Simulation summary

compound; space group; observed; method; result
Ge2S3Br2; P-1; -; r2SCAN+SOC; r2SCAN band gap with spin-orbit coupling 2.83 eV
Lu3RuO7; Amm2; -; r2SCAN shifted to the HSE06 gap; "static index of refraction (electronic only) 2.33; electronic contribution to the dielectric constant 5.43; n(589 nm) 2.52; static electronic birefringence 0.031; Δn at 589 nm 0.034; direct absorption onset at α = 1 μm⁻¹ 2.50 eV"
CuVO4; Imma; -; r2SCAN+SOC; "spin splitting of the valence band 0.00 meV; valence-band linear Rashba/Dresselhaus spin-splitting coefficient 0.00 eV Å; spin splitting of the conduction band 0.00 meV; SOC-induced spin-splitting parameter α (conduction band) 0.00 eV Å"
ZnPtF5; C2/c; -; r2SCAN; effective mass of holes in the [101] direction 0.23 mₑ
alpha-manganese arsenide; P6_3/mmc; bulk modulus 28.8 GPa (single crystal, Reuss value from compliances measured by Dörfler and Bärner); r2SCAN; compression modulus 70 GPa
Rb2LiTiSb2; Ibam; -; r2SCAN+rVV10; calculated band gap 0.8 eV
C13H16Ru; P-1; -; r2SCAN+rVV10; "stiffness matrix element C44 5.2 GPa; stiffness matrix element C55 6.4 GPa; stiffness matrix element C66 7.5 GPa; stiffness matrix element C14 -0.6 GPa; stiffness matrix element C15 -1.7 GPa; stiffness matrix element C16 3.4 GPa"
Hf2NbSi2; P4/mbm; -; r2SCAN; compression modulus 168 GPa
Pd8In2Te; P4/mmm; -; r2SCAN; "shortest Pd–Te bond length 2.67 Å; shortest Pd–In bond length 2.80 Å; Pd–Pd nearest-neighbor distance 2.82 Å"
LiCuIn2Se4; I-4; LiCuIn2Se4 (alloy, I-42d): band gap 1.5 eV; HSE06; calculated band gap 1.6 eV
Yb5Ru19P12; P-62m; -; r2SCAN; magnetic moment per atom 0.1 μB/atom
CaNiCuSi; R3m; -; r2SCAN; "width of the energy range where the principal components of Re ε differ in sign 0.51 eV; average imaginary part of the interband relative permittivity (800–2500 nm) 19"